Simulation summary

Calculations on WMo3S8 (Pmm2) with PET-OMAD-S+D3(BJ) (machine-learned potential) yield a Hill-averaged shear modulus GH of 51.72 GPa, a Young's modulus (Voigt–Reuss–Hill average) of 128.1 GPa and a Hill-averaged Poisson ratio of 0.238. With DFT (PBEsol), we obtain for Ta2Nb3P5 (P-6m2) a density of 8.496 g cm⁻³, an average nearest-neighbour interatomic distance of 2.521 Å, a cell length a of 3.290 Å, a length of lattice vector c of 16.58 Å and a mean bond length between the P site and its 6 nearest neighbours of 2.522 Å. Calculations on LiMn4O8 (R-3m) (+2% uniaxial strain along [0001]) with DFT (PBEsol) yield a magnetization M of 0.8 μ_B/atom. Calculations on Sn2SSe (Pmmn, #59) with DFT (PBEsol) yield a ΔEf of -0.5 eV/atom. With PET-OMat-S+D3(BJ) (machine-learned potential), we obtain for In4GaP5 (Cm, #8) (+1.5% biaxial strain in the (010) plane) an average volume per atom of 25 Å³/atom. Calculations on Zn5S3SeTe (Imm2, #44) with DFT (PBEsol) yield an average volume per atom of 21 Å³/atom. With DFT (PBE), we obtain for Hf3Mn8Al (R3m, #160) a magnetization M of 0.0 μ_B/atom. With PBE+U, we obtain for BaSr2CrO5 (I4/mcm) a cell length a of 7.084 Å and a length of lattice vector c of 11.49 Å. With DFT (PBEsol), we obtain for ScInN2 (R-3m) (-0.8% biaxial strain in the (0001) plane) a cell length a of 3.223 Å, a length of lattice vector c of 15.62 Å, a density of 6.659 g cm⁻³, an average nearest-neighbour interatomic distance of 2.252 Å, a shortest center-to-vertex distance in the In coordination polyhedron of 2.311 Å and a largest In–ligand distance in the first coordination shell of 2.311 Å. With PET-MAD-S 1.6 (machine-learned potential), we obtain for Na2KBiF6 (Fm-3m, #225) (remark: without LO-TO splitting) a top zone-centre optical mode of 494 cm-1. With MACE-MPA-0 (machine-learned potential), we obtain for Ir3NiSi8 (Pmmm, #47) a bulk modulus of 178 GPa. With DFT (PBE), we obtain for Ba3Ti2SnO9 (Amm2, #38) a ΔEf of -2.8 eV/atom. Calculations on HfTiN2 (Pmmn) (+0.75% biaxial strain in the (001) plane) with DFT (PBE) yield a cell length a of 3.148 Å, a unit cell dimension b of 4.447 Å, a length of lattice vector c of 6.199 Å, a density of 9.733 g cm⁻³, an average nearest-neighbour interatomic distance of 2.178 Å and a shortest center-to-vertex distance in the Hf coordination polyhedron of 2.193 Å. With DFT (PBE), we obtain for ScTaPb2Ge2 (C2, #5) a calculated Eg of 0.0 eV. With DFT (PBEsol), we obtain for RbKNb2O6 (P4/mmm) (+1.6% uniaxial strain along [001]) a total energy per atom referenced to zero strain of 3.670 meV per atom and a σ_uniaxial (tensile > 0) of 5.628 GPa. Calculations on Ga4P3Sb (Amm2, #38) with SevenNet-l3i5 (machine-learned potential) yield a ΔEf of -0.3 eV/atom. Calculations on ZnCd3Te4 (P-43m, #215) (-1.2% uniaxial strain along [110]) with HSE03 yield a calculated Eg of 1.7 eV. With DFT (PBE), we obtain for SrPbTi2O6 (Pmm2, #25) (at 8 GPa) an average volume per atom of 12 Å³/atom. Calculations on MgAlCH (P4/mmm, #123) (+1.5% uniaxial strain along [110], other dimensions held) with DFT (PBEsol) yield a near-Fermi-level density of states (DOS, window half-width ≈ 0.2 eV) of 0.112 states/eV per atom, a total energy per atom referenced to zero strain of 1.369 meV per atom and a σ_uniaxial (tensile > 0) of 3.043 GPa. With HSE06@PBE, we obtain for In3GaP4 (Amm2, #38) (+1.12% shear strain between [100] and [010]) a calculated Eg of 1.3 eV. Experiment gives In0.75Ga0.25P (P63mc) a band gap of 1.6 eV (nanostructure, 10 K, photoluminescence assigned to band-to-band emission). Calculations on a two-dimensional crystal of Zr2WTiSe8 with DFT (PBEsol) yield a workfunction of 5.1 eV. Calculations on ZrNiSi4 (R-3m) with MACE-MPA-0 (machine-learned potential) yield an average volume per atom of 16 Å³/atom. Calculations on AlCu2InO4 (P-3m1, #164) with DFT (PBEsol) (remark: without LO-TO splitting) yield a top zone-centre optical mode of 750 cm-1. Calculations on BaPbFeBiO6 (F-43m, #216) (no spin) with DFT-LDA (remark: doubtful: it includes the strain energy of another functional's geometry) yield an energy difference E − E(FM start) of 1152 meV per Fe atom. Calculations on NaPbSi (P63/mmc) with PET-MAD-S 1.6 (machine-learned potential) yield a Hill-averaged shear modulus GH of 10.67 GPa, a Young's modulus (Voigt–Reuss–Hill average) of 29.32 GPa, a single-crystal elastic constant C11 of 54.61 GPa, a single-crystal elastic constant C12 of 48.11 GPa, a single-crystal elastic constant C13 of 18.78 GPa and a single-crystal elastic constant C33 of 68.57 GPa. Calculations on SnBi2Se2S (Imm2, #44) (+0.5% uniaxial strain along [010]) with PET-OMat-S (machine-learned potential) yield an average volume per atom of 27 Å³/atom. With SevenNet-0 (machine-learned potential), we obtain for ZrTiS4 (P21, #4) an average volume per atom of 19 Å³/atom. With DFT (PBE), we obtain for Sm3MnGaS7 (P63, #173) a ΔEf of -1.8 eV/atom. With DFT (PBEsol), we obtain for Sc3In3GaN7 (R3m, #160) (+2.25% biaxial strain in the (0001) plane) (remark: doubtful) a total energy per atom referenced to zero strain of 15.12 meV per atom. With DFT (PBEsol), we obtain for Na2H3CO4F (P21/m, #11) (+1% biaxial strain in the (010) plane) a total energy per atom referenced to zero strain of 0.541 meV per atom and a direction-averaged in-plane stress σip (positive for tension) of 1.081 GPa. Calculations on RuCo5 (P2/m, #10) with DFT (PBE) yield a near-Fermi-level density of states (DOS, window half-width ≈ 0.2 eV) of 1.409 states/eV per atom, a spin polarisation of the electronic states near the Fermi level of -44.32 % and a highest spin moment of any atom of 1.737 Bohr magnetons. Calculations on Mn2GeMoO7 (Cm) (-1% biaxial strain in the (001) plane) with PET-OMat-S (machine-learned potential) yield an average volume per atom of 14 Å³/atom.